Simulation summary

Q: What does DFT (PBEsol) give for K4H3Br (No. 47)?
A: The V/N is 27 Å³/atom.

Q: What does BEEF-vdW give for W4SiC2P (No. 187)?
A: The V/N is 13 Å³/atom.

Task: estimate the r²SCAN+rVV10 result for W2PbP (Cmm2).
Answer: V/N 17 Å³/atom

Task: estimate the rVV10 result for ScGeSe3 (No. 148).
Answer: V/N 26 Å³/atom

Task: estimate the DFT-LDA result for fluorite-type cobalt disilicide (No. 225) ((001) in-plane biaxial strain of +2%).
Answer: V/N 13 Å³/atom
Experiment gives unstrained CoSi2 (Fm-3m) a volume of 12.87 Å³/atom (diffraction).

Q: What does DFT (PBEsol) give for CrB-type scandium monosilicide?
A: The V/N is 18 Å³/atom.

Q: What does PET-OMat-S (machine-learned potential) give for YAgSn2S4 (No. 10)?
A: The V/N is 23 Å³/atom.

Q: What does DFT (PBEsol) give for CaInICl2 (No. 36)?
A: The V/N is 31 Å³/atom.

Q: What does DFT (PBEsol) give for YCu3Zn2 (No. 65)?
A: The V/N is 15 Å³/atom.

Q: What does r²SCAN+D3(BJ)-ATM give for Rb2H2Te (No. 15) ((100) in-plane biaxial strain of +1.6%)?
A: The V/N is 31 Å³/atom.

Q: What does MACE-MPA-0 (machine-learned potential) give for LaAuS2 (No. 12)?
A: The V/N is 29 Å³/atom.

Q: What does HSE12 give for Ag2HgGeSe3Te (No. 8) (at a pressure of 2 GPa)?
A: The V/N is 27 Å³/atom.

Q: What does DFT (PBEsol) give for PdAgCu (No. 156)?
A: The V/N is 14 Å³/atom.

Task: estimate the DFT (PBEsol) result for BeO (F-43m) (+1% biaxial strain in the (110) plane).
Answer: V/N 7 Å³/atom
As measured, unstrained BeO (P63mc) has a volume of 6.90 Å³/atom (diffraction).

Task: estimate the r²SCAN-L result for PtIn2 (No. 225) ((111) in-plane biaxial strain of +2.4%).
Answer: V/N 23 Å³/atom
In experiments on unstrained PtIn2 (Fm-3m), the volume is 21.48 Å³/atom (diffraction).

Q: What does r2SCAN meta-GGA give for AgNi2VS4 (No. 111) (+2.4% axial strain in the [110] direction)?
A: The V/N is 21 Å³/atom.

Q: What does r2SCAN meta-GGA give for NaLi2GaI4 (No. 139)?
A: The V/N is 32 Å³/atom.

Task: estimate the r2SCAN meta-GGA result for LaCuMnGe2 (I-4m2).
Answer: V/N 19 Å³/atom

Task: estimate the rVV10 result for In2Al2SSe3 (Cm).
Answer: V/N 27 Å³/atom

Q: What does SevenNet-0 (machine-learned potential) give for Nb2Cu (Fmmm)?
A: The V/N is 16 Å³/atom.

Task: estimate the EAM (force field) result for Au5Ag (Cmmm) (+0.5% uniaxial strain along [010]).
Answer: V/N 17 Å³/atom

Q: What does DFT (PBEsol) give for RuCu2Al (No. 47)?
A: The V/N is 12 Å³/atom.

Q: What does optPBE-vdW give for KRb3Sr4Bi2As2 (No. 44)?
A: The V/N is 44 Å³/atom.

Q: What does DFT (PBEsol) give for TaNi (No. 11)?
A: The V/N is 14 Å³/atom.

Q: What does PET-OMat-S (machine-learned potential) give for HgCd3STe3 (No. 160)?
A: The V/N is 34 Å³/atom.

Task: estimate the PET-OMAD-S (machine-learned potential) result for Sr2Ga2Al2TeS7 (No. 8) (+2.4% axial strain in the [100] direction).
Answer: V/N 24 Å³/atom

Q: What does mBEEF give for PbTi2SnO6 (No. 38)?
A: The V/N is 14 Å³/atom.

Q: What does r2SCAN meta-GGA give for InB4AsSb4 (R3m)?
A: The V/N is 21 Å³/atom.

Task: estimate the DFT (PBEsol) result for In2NAs (P-4m2) (-0.8% biaxial strain in the (001) plane).
Answer: V/N 21 Å³/atom

Task: estimate the r2SCAN meta-GGA result for dimanganese nitride (No. 194) (at a pressure of 4 GPa).
Answer: V/N 8 Å³/atom

Q: What does WC give for MgZn4SeTe4 (No. 160) (at a pressure of 4 GPa)?
A: The V/N is 26 Å³/atom.

Q: What does AM05 give for Nb6VAl (Cmmm)?
A: The V/N is 17 Å³/atom.